Simulation summary

Sn$_2$SeS$_3$ (R-3m, no. 166), +2.4% equibiaxial strain in (0001) by r²SCAN -> a-axis length 7.705 Å, lattice constant c 17.84 Å, density 4.481 g/cm³, mean distance to the closest neighbouring atom 2.613 Å, d$_{min}$(Sn–first shell) 2.583 Å, longest Sn bond length in the first coordination shell 2.730 Å
LiBeN (P2$_1$/c, no. 14) by r²SCAN -> a-axis length 4.510 Å, unit-cell edge length b 4.711 Å, lattice constant c 5.775 Å, density 1.984 g/cm³, mean distance to the closest neighbouring atom 1.765 Å, conventional-cell β 125.1 deg
CdSnBi$_2$ (I-42d, no. 122) by r²SCAN -> a-axis length 6.768 Å, lattice constant c 13.36 Å, density 7.048 g/cm³, mean distance to the closest neighbouring atom 2.911 Å, average distance between Sn and its 4 nearest neighbours 2.931 Å
Nb$_2$MoZn (P4/mmm, no. 123), uniaxially strained by -1.5% along [110] by r²SCAN -> a-axis length 3.263 Å, lattice constant c 6.135 Å, density 8.827 g/cm³, mean distance to the closest neighbouring atom 2.747 Å, d$_{min}$(Mo–first shell) 2.741 Å, longest Mo bond length in the first coordination shell 3.263 Å
AgAlSe$_2$ (P-4m2, no. 115) by r²SCAN -> a-axis length 3.938 Å, lattice constant c 6.329 Å, density 4.953 g/cm³, mean distance to the closest neighbouring atom 2.471 Å, d$_{min}$(Al–first shell) 2.412 Å, longest Al bond length in the first coordination shell 2.412 Å [experiment: AgAlSe2 (chalcopyrite, I-42d): density 5.07 g/cm³ (X-ray)]
CaY$_2$Ru (P4/mmm, no. 123) by r²SCAN -> a-axis length 3.450 Å, lattice constant c 9.594 Å, density 4.638 g/cm³, mean distance to the closest neighbouring atom 3.062 Å
rutile-type RuO$_2$, -0.75% equibiaxial strain in (001) by r²SCAN -> a-axis length 4.447 Å, lattice constant c 3.123 Å, density 7.156 g/cm³, mean distance to the closest neighbouring atom 1.925 Å, d$_{min}$(Ru–first shell) 1.925 Å, longest Ru bond length in the first coordination shell 1.981 Å [experiment: unstrained RuO2 (P42/mnm): density 7 g/cm³; unstrained RuO2 (tetragonal, P42/mnm): a = 4.51, c = 3.11 Å]
Ni2SiO4 (Fd-3m), +1.5% biaxial strain in the (111) plane by HSE -> a-axis length 8.096 Å, density 5.247 g/cm³, mean distance to the closest neighbouring atom 1.777 Å, d$_{min}$(Si–first shell) 1.659 Å, longest Si bond length in the first coordination shell 1.662 Å, (111) out-of-plane strain -1.202 % [experiment: unstrained Ni2SiO4 (spinel, Fd-3m): a = 8.042 Å (X-ray powder diffraction), density 5.35 g/cm³ (298 K, X-ray)]
Cs$_2$HfCl$_4$Br$_2$ (C2/m, no. 12), +3% equibiaxial strain in (100) by r²SCAN -> a-axis length 12.74 Å, unit-cell edge length b 7.654 Å, lattice constant c 6.375 Å, density 3.985 g/cm³, mean distance to the closest neighbouring atom 2.775 Å, d$_{min}$(Br–first shell) 2.626 Å
TaPt$_2$SSe$_5$ (P3m1, no. 156) by r2SCAN+D3(BJ) -> a-axis length 3.614 Å, lattice constant c 17.06 Å, density 8.588 g/cm³, mean distance to the closest neighbouring atom 2.513 Å, d$_{min}$(Se–first shell) 2.482 Å, longest Se bond length in the first coordination shell 2.616 Å
Mg$_2$Ga$_2$S$_5$ (P-3m1, no. 164) by HSE06+D3 -> a-axis length 3.687 Å, lattice constant c 15.31 Å, density 3.208 g/cm³, mean distance to the closest neighbouring atom 2.337 Å
Nb2AuC (P63/mmc) by r²SCAN -> a-axis length 3.162 Å, lattice constant c 13.83 Å, density 10.94 g/cm³, mean distance to the closest neighbouring atom 2.362 Å [experiment: a = 3.175, c = 14.062 Å (powder, X-ray diffraction)]
HgSiTe (P3m1) by r2SCAN+rVV10 -> a-axis length 3.994 Å, density 7.891 g/cm³, mean distance to the closest neighbouring atom 2.780 Å, average distance between Si and its 6 nearest neighbours 2.791 Å
CdBe$_3$SeTe$_3$ (R3m, no. 160), pressurized to 2 GPa by r²SCAN -> a-axis length 4.024 Å, lattice constant c 39.87 Å, density 5.356 g/cm³, mean distance to the closest neighbouring atom 2.385 Å, Be-site bond length averaged over the 4 nearest neighbours 2.426 Å
SnSi$_3$ (Imm2, no. 44) by r²SCAN -> a-axis length 4.026 Å, unit-cell edge length b 13.29 Å, lattice constant c 6.994 Å, density 3.603 g/cm³, mean distance to the closest neighbouring atom 2.419 Å, average distance between Si and its 4 nearest neighbours 2.445 Å
CaAgSb (P6$_3$mc, no. 186) by r²SCAN -> a-axis length 4.737 Å, lattice constant c 7.739 Å, density 5.956 g/cm³, mean distance to the closest neighbouring atom 2.921 Å